At the PBE level, strontium hafnate (Imma) shows a computed widest gap near the Fermi level of 3.997 eV and a computed gap between filled and empty levels of 3.997 eV. In the lab, SrHfO3 (cubic perovskite, Pm-3m) shows a band gap of 6.1 eV.

According to LDA, Hf_Nb in VNbO5 (Cm) (1 in 4) (remark: doubtful) has a computed widest gap near the Fermi level of 1.339 eV.

At the HSE06@PBE level, ordered Mg0.5Zn0.5O (R-3m) shows a computed widest gap near the Fermi level of 4.146 eV and a computed gap between filled and empty levels of 4.146 eV. In experiments on Mg0.5Zn0.5O (alloy, P63mc), the band gap is 4.5 eV (film).

According to LDA, ordered Hg0.5Zn0.5S (P3m1) has a computed widest gap near the Fermi level of 0.445 eV and a computed gap between filled and empty levels of 0.445 eV.